[r2SCAN+rVV10] Sn6Bi3Sb (space group R3m): net moment = 0.00 μB per atom
[r²SCAN] RhSn(0001) surface (space group P-62m): work function = 4.51 eV
[linear response in r2SCAN] SiC2 (space group P42/mmc): electron-phonon coupling λ = 0.14
[r²SCAN] RhTe3 (space group Im-3): bulk modulus = 77 GPa
[r²SCAN] Mg4NbRh5 (space group P4/m): width of the hyperbolic range of photon energy = 0.00 eV, chroma C* = 0.0, lightness L* = 78, redness a* = 0.00, yellowness b* = 0.0, least plasma energy over polarisations = 4.17 eV
[r2SCAN+rVV10, for the best-conducting or the mean polarisation] Th2As3S (space group Pmma) (remark: above a zero of ε1 at 1.82 eV that is too damped to count): energy of the lowest plasmon for the best-conducting or the mean polarisation = 17.02 eV
[HSE06] Zn2SiO4 (space group I-42d): energy of formation = -2.15 eV per atom [experiment: Zn2SiO4 (R-3): formation enthalpy = -1636.7 kJ/mol, or -2.4233 eV/atom (298 K)]
[HSE06] AlGeAs (space group Imm2): calculated band gap = 1.30 eV
[r2SCAN+rVV10] LiAgSe2(010) surface (space group P21/c): ionization potential = 4.83 eV
[r²SCAN] Y2Zr2N3 (space group C2/m): bulk modulus = 159 GPa
[HSE06] MgGa2SiN4 (space group Pmn21), temperature: 300: lattice thermal conductivity in its best direction at 300 K by the Boltzmann equation in HSE06 = 82.27 W/(m K), mean lattice thermal conductivity with one isotope of each element at 300 K by the Boltzmann equation in HSE06 = 80.41 W/(m K), share of the heat-carrying phonons' scattering that is by four-phonon collisions at 300 K by the Boltzmann equation in HSE06 = 2.0 %, free path beyond which half of the heat is carried at 300 K by the Boltzmann equation in HSE06 = 435.1 nm, lattice thermal conductivity along a at 300 K by the Boltzmann equation in HSE06 = 82.27 W/(m K), lattice thermal conductivity along b at 300 K by the Boltzmann equation in HSE06 = 71.79 W/(m K)
[PBEsol] Sr2AlRhO6 (space group Fm-3m): bulk modulus = 179 GPa
[r²SCAN] Mo2Pt (space group Cmcm): energy of formation = -0.09 eV per atom
[Boltzmann equation in r2SCAN] ordered Hf0.25Zr0.5Ti0.25O2 (space group P-1), temperature: 300: mean lattice thermal conductivity in r2SCAN at 300 K = 6.21 W/(m K), lattice thermal conductivity in its worst direction at 300 K by the Boltzmann equation in r2SCAN = 5.37 W/(m K), ratio of the best direction's lattice thermal conductivity to the worst's at 300 K by the Boltzmann equation in r2SCAN = 1.26, mean width of the phonons, as a share of their frequency, in r2SCAN at 300 K = 2.1 %, share of the lattice thermal conductivity that is tunnelling between modes at 300 K by the Boltzmann equation in r2SCAN = 11.33 %
[HSE06] SnGeTe2 (space group R3m): calculated least direct gap = 0.76 eV
[r²SCAN] ScCuAl4 (space group P4/mmm), (113) surface: surface energy = 1.23 J/m²
[r²SCAN] Ag (space group Cmcm): density = 10.25 g/cm³, energy above competing phases = 32 meV/atom, cohesive energy = 2.84 eV/atom, states at Fermi level = 0.27 per eV per atom [experiment: Ag (Fm-3m): density = 10.5 g/cm³ (bulk), cohesive energy = 69.12 kcal/mol (heat of atomization)]
[r2SCAN, of the electrons alone, at long wavelengths] Ac2CuSbSe5 (space group Pnma): refractive index = 3.349, birefringence = 0.239
[r²SCAN] TlLaTeSe(211) surface (space group F-43m): surface energy = 0.43 J/m²
[DD-r2SCANH with spin-orbit coupling] AgGaAl2Sb2Te2 (space group P-4m2): calculated band gap = 1.14 eV
[r²SCAN] Cs2GeO3 (space group P63): volume = 25.3 Å³ per atom [experiment: Cs2GeO3 (P21/c): volume = 22.51 Å³/atom (diffraction)]
[BSE on r2SCAN] Rb3LiF4 (space group R-3c): linear dichroism of the Li K edge = 19.60 Mb, depth of the Li K edge's first peak under the conduction band by the Bethe-Salpeter equation = 2.7 eV
[r2SCAN+rVV10] BeGa2SnN4 (space group I-42m), temperature: 300: lattice thermal conductivity in its best direction at 300 K by the Boltzmann equation in r2SCAN = 56.64 W/(m K), mean lattice thermal conductivity with one isotope of each element at 300 K by the Boltzmann equation in r2SCAN = 59.09 W/(m K), share of the heat-carrying phonons' scattering that is by four-phonon collisions at 300 K by the Boltzmann equation in r2SCAN = 2.2 %, free path beyond which half of the heat is carried at 300 K by the Boltzmann equation in r2SCAN = 170.2 nm, lattice thermal conductivity along a at 300 K by the Boltzmann equation in r2SCAN = 56.64 W/(m K), lattice thermal conductivity along b at 300 K by the Boltzmann equation in r2SCAN = 56.64 W/(m K)
[r²SCAN] BaNi3P8 (space group Cmcm): volume = 17.9 Å³ per atom
[Boltzmann equation in r2SCAN] Cs2Sr2SbAsO6 (space group P3): share of the lattice thermal conductivity that is tunnelling between modes at 300 K by the Boltzmann equation in r2SCAN = 12.53 %, ratio of the best direction's lattice thermal conductivity to the worst's at 300 K by the Boltzmann equation in r2SCAN = 2.86, lattice thermal conductivity in its worst direction at 300 K by the Boltzmann equation in r2SCAN = 0.59 W/(m K), mean width of the phonons, as a share of their frequency, at 300 K by the Boltzmann equation in r2SCAN = 3.12 %, mean lattice thermal conductivity in r2SCAN at 300 K = 1.32 W/(m K)
[r²SCAN] CaCu2NiV2O8(OH)2 (space group P21): density = 4.25 g/cm³, cohesive energy = 5.05 eV/atom
[r²SCAN] LiZrPdIn (space group F-43m): energy of formation = -0.64 eV per atom
[r2SCAN+rVV10] Pb3Bi2Te6 (space group Cmcm): volume = 34.4 Å³ per atom
[r2SCAN+rVV10] Ag3Au3Ge10P12(11-20) surface (space group R3m): work function = 4.91 eV
[HSE06, with r2SCAN's spin-orbit correction] SrPb4Te5 (space group I4/mmm): calculated band gap in the photodiode = 0.54 eV
[r²SCAN] IrAlSi6(02-21) surface (space group R-3) (remark: may be polar): surface energy = 1.31 J/m²
[r2SCAN+U] Ti3O5 (space group Cmc21): density = 3.92 g/cm³ [experiment: Ti3O5 (monoclinic, C2/m): density = 4.24 g/cm³ (X-ray density)]